First-principles data

orthorhombic Hf4LiCu (Cmmm, no. 65); hybrid DFT (HSE06); E_form: 0.0 eV atom⁻¹
tetragonal ordered Sr2Sb0.5As0.5 (P4/mmm, no. 123); HSE12; DOS within ~0.2 eV of E_F: 0.373 states/eV per atom; Hill-averaged shear modulus G_H: 18.22 GPa; Hill Young's modulus E_H: 45.91 GPa; elastic tensor component C11: 54.53 GPa; elastic tensor component C12: 28.54 GPa; elastic tensor component C13: 12.25 GPa
hexagonal Mo2Co3Cu (P-6m2, no. 187); DFT (PBEsol) (remark: doubtful); Debye temperature from elastic constants: 406.9 K
Mg4Mn4Si3Ge (I4mm), +0.5% uniaxial strain along [110]; PET-OMat-S (machine-learned potential) (remark: not the ground state); mean atomic volume: 16 Å^3/atom
β-PdCu, (111) biaxial strain, ε = -0.5%; HISS; calculated E_gap: 0.0 eV; vs measured: unstrained PdCu (Pm-3m): band gap = 0 eV (metallic, no gap)
cubic CaO2 (Pa-3, no. 205); DFT (PBEsol); frequency of the lowest Γ-point optical mode (negative values denote imaginary frequencies): 118.0 cm-1; orientationally averaged electronic relative permittivity ε_r,∞: 3.288; direction-averaged n(0): 1.813; refractive index difference n_e − n_o: 0.000; vs measured: CaO2 (tetragonal, I4/mmm): refractive index = 1.895 (at 589 nm)
Si3C (P-3m1); HSE12s; frequency of the lowest Γ-point optical mode (negative values denote imaginary frequencies): 94.25 cm-1
SrPdGa3 (I4mm), on the lattice of SrPdAl3; hybrid DFT (HSE06); calculated E_gap: 0.0 eV
cubic Ti5Cu3 (Im-3m, no. 229); TM (remark: doubtful: it includes the strain energy of another functional's geometry); E_form: 0.0 eV atom⁻¹
Li2B (R-3m); r2SCAN+D3(BJ); ρλ along the c-axis: 29.45 10⁻¹⁶ Ω m²
stannite-type Cu2CdSnTe4; DFT (r2SCAN); unit-cell parameter a: 6.254 Å; lattice constant c: 12.37 Å; mass per unit volume: 5.961 g/cm³; nearest-neighbor distance averaged over all atoms: 2.644 Å; vs measured: a = 6.198, c = 12.256 Å (powder), density = 6.1318 g/cm³ (tetragonal, calculated from lattice parameters, X-ray diffraction)
trigonal Ti3STe5 (P3m1, no. 156); HISS; calculated E_gap: 0.0 eV